Simulation summary

We ran r2SCAN+rVV10 on rhombohedral palladium platinum sulfide PdPt2S6 (R-3m, #166) and found that its net magnetic moment is 0.00 μB per atom.
When chalcopyrite CdSnAs2 (I-42d) is calculated with r2SCAN meta-GGA, the net magnetic moment is 0.00 μB per atom.
We ran r2SCAN meta-GGA on cubic double perovskite Ba2MgReO6 and found that its net magnetic moment is 0.10 μB per atom. Experimentally, it has a saturation moment per atom of 0.0307 μB (2 K, magnetometry at 7 T along the easy [110] axis).
We ran r2SCAN meta-GGA on cubic LiMg2Zr intermetallic (Fm-3m, #225) and found that its net magnetic moment is 0.00 μB per atom.
When tetragonal Zr2TiTc2 intermetallic (I4/mmm, #139) is calculated with DFT-LDA, the net magnetic moment is 0.00 μB per atom.
When Cs2MoBr6 (I4/mmm) is calculated with r2SCAN+rVV10, the net magnetic moment is 0.00 μB per atom.
When tetragonal potassium gold germanide KAu3Ge (P4mm, #99) is calculated with DFT (PBE), the net magnetic moment is 0.00 μB per atom.
We ran r2SCAN meta-GGA on tetragonal CaMgPb2 intermetallic (P4/mmm, #123) and found that its net magnetic moment is 0.00 μB per atom.
When hexagonal W3Pt intermetallic (P63/mmc, #194) is calculated with r2SCAN meta-GGA, the net magnetic moment is 0.00 μB per atom.
When tetragonal calcium tin telluride Ca4SnTe5 (I4/m, #87) is calculated with r2SCAN meta-GGA, the net magnetic moment is 0.00 μB per atom.
We ran r2SCAN meta-GGA on alpha-Mg2GeO4 and found that its net magnetic moment is 0.00 μB per atom.
We ran HSE06+D3 on alpha-CrO(OH) (R3m, #160) and found that its net magnetic moment is 0.00 μB per atom.
When BrF (Pnma) is calculated with r2SCAN+rVV10, the net magnetic moment is 0.00 μB per atom.
When orthorhombic hafnium aluminum nitride Hf3AlN (Cmcm, #63) is calculated with r2SCAN meta-GGA, the net magnetic moment is 0.00 μB per atom.
We ran r2SCAN meta-GGA on LaNiPt4 (P-6m2) and found that its net magnetic moment is 0.00 μB per atom.
When nepheline (NaAlSiO4) is calculated with r2SCAN+rVV10, the net magnetic moment is 0.00 μB per atom.